First-principles data

L12 MnNi$_{3}$ [No. 221], neutral carbon in an interstitial position, supercell size: 32 atoms, chemical potential limit: Ni-rich by DFT (PBE) → E$_{f}$ 0.27 eV
γ-Si$_{3}$N$_{4}$ by GFN1-xTB (tight binding) → calculated maximum bandgap in the neighbourhood of the Fermi energy 4.548 eV, calculated gap between the highest occupied and lowest unoccupied levels 4.548 eV; vs lab value: band gap = 5.05 eV
ScTaO$_{4}$ [No. 65], neutral tantalum-on-scandium antisite defect, 24-site supercell, all Δμ = 0 relative to the elemental phases by DFT (PBE) → E$_{f}$ 3.37 eV
NaFeAs [P4/nmm], Co substituting for Fe, 1 in 8 by DFT (PBEsol) → D(E) averaged from about 0.4 eV below to about 0.4 eV above E$_{F}$ 0.512 states/eV per atom